How well do first-principles methods describe MgCuAs (Pnma)?

### Volume
| source | value | notes |
|---|---|---|
| GGA-PBEsol | 16.1 Å³/atom | calculated |
| r2SCAN meta-GGA | 16.28 Å³/atom | calculated |
| r²SCAN+rVV10 | 16.12 Å³/atom | calculated |
| experiment | 16.40 Å³/atom | diffraction |